DFT results

| Compound | Space group | Case | Theory | Remark | Calculated band gap [eV] | experiment |
|---|---|---|---|---|---|---|
| Ga₂AgCuV₄ | Pm, No. 6 | - | HSE12s | - | 0.00 | - |
| TiGeTe6 | C2/m | sheet, 2 layers | HSEsol+SOC | - | 0.57 | - |
| MoMgBa₂O₆ | Fm3̄m, No. 225 | - | r2SCANh | - | 3.31 | band gap 2.7 eV (powder, diffuse reflectance) |
| Pd₇ZrAs₂ | I4/mmm, No. 139 | (100) face, 8.1 Å thick film | HSE06 | - | 0.00 | - |
| Rh₆VTi₅ | Immm, No. 71 | (001) face, 6.0 Å thick film | r2SCAN+D3(BJ) | - | 0.00 | - |
| CuY₂As₂ | P6₃/mmc, No. 194 | (112̄0) face, 6.1 Å thick film | HSE06 | - | 0.00 | - |
| Ni₆Pd | R3̄m, No. 166 | (112̄0) face, 3.8 Å thick film | PBEsol | - | 0.00 | - |
| InZnLaCa | F4̄3m, No. 216 | (110) face, 8.0 Å thick film | HISS | - | 0.00 | - |
| AgNb | Pm3̄m, No. 221 | - | HSE06 | - | 0.00 | - |
| V11Mo | Immm | (001) surface, 6.3 Å film | vdW-DF3-opt2 | - | 0.00 | - |
| Ba₄PBiO | I4mm, No. 107 | - | HSE06 | - | 1.15 | - |
| CsNaMg2Bi2 | P4mm | - | B1WC | - | 0.85 | - |
| CoLaBN | P4/nmm, No. 129 | - | TASK | - | 0.00 | - |
| BaMgSnAs2 | Cmc21 | - | N12-SX | - | 0.00 | - |
| Au₅PdCa₆ | Cmmm, No. 65 | (010) face, 15.1 Å thick film | r2SCAN | - | 0.00 | - |
| BaMg2Ge2 | I4/mmm | (100) surface, 6.9 Å film | HSE06 | - | 0.00 | - |
| PbSrSe₂ | R3̄m, No. 166 | (112̄0) face, 6.5 Å thick film | HSE06 | - | 0.97 | - |
| Al₅P₂Sb₃ | I4̄m2, No. 119 | (100) face, 8.3 Å thick film | HSE12s | - | 1.19 | - |
| AlPS4 | C2/m | sheet, 1 layer | LDA | - | 2.18 | - |
| SnZrS₄ | - | atomically thin sheet | MS-B86bl | - | 0.65 | - |
| Bi₃Sn₄In₄Sb | P3m1, No. 156 | - | PBEsol | - | 0.00 | - |
| Ni₅S₇O | Cm, No. 8 | - | HSE06 | - | 0.00 | - |
| Sn₄Au₂Pd | C2/m, No. 12 | - | r2SCAN+SOC | - | 0.00 | - |
| CdZn2Se2Te | P3m1 | (11-20) surface, 6.3 Å film | r2SCAN+rVV10 | - | 2.11 | - |
| NbTa₂Hf₂C₅ | I4/mmm, No. 139 | (110) face, 9.0 Å thick film | HISS | - | 0.00 | - |
| Co₂VB₄ | Immm, No. 71 | - | HISS | - | 0.00 | - |
| Mo₅W₇ | C2/m, No. 12 | (100) face, 13.3 Å thick film | HSE06 | - | 0.00 | - |
| MoZrN₂ | P31m, No. 157 | (101̄0) face, 15.1 Å thick film | SCAN+rVV10 | - | 0.00 | - |
| SrMnRhGe2 | I-4m2 | (100) surface, 4.1 Å film | HSE06 | - | 0.00 | - |
| KFeMo2O8 | P-3m1 | - | PBEsol | doubtful: two programs disagree under PBEsol | 0.85 | - |
| Ni₂Hf₂SiGe₃ | Pm, No. 6 | - | PBEsol | - | 0.00 | - |
| In₂RuZr₆ | P6̄2m, No. 189 | - | HSE06 | - | 0.00 | - |